DFT results

Within DFT (PBEsol), SrCr2As2 (I4/mmm) (+3.6% uniaxial strain along [001]) is found to have a density of states within about 0.2 eV of the Fermi level of 0.655 states/eV per atom and a largest spin moment on one atom of 2.229 μB. When unstrained SrCr2As2 (I4/mmm) is measured, the ordered moment is 1.9 μB (polycrystal, for Cr, 12 K, neutron powder diffraction).

Within SevenNet-l3i5 (machine-learned potential), Ag₃NO₄ (P4̄3n, no. 218) is found to have a volume of 13.1 Å³ per atom.

Within r²SCAN+D3(BJ), titanium(III) oxide chloride (Pmmn, no. 59) (under biaxial strain of -1.5% in the (001) plane) is found to have a density of states within about 0.2 eV of the Fermi level of 0.503 states/eV per atom and a mean in-plane stress, positive in tension of -2.595 GPa.

InAl₃N₄ (Cm, no. 8) (uniaxial [010] strain of -1.5%) was studied in PET-MAD-S 1.6 (machine-learned potential), where its volume equals 11.5 Å³ per atom.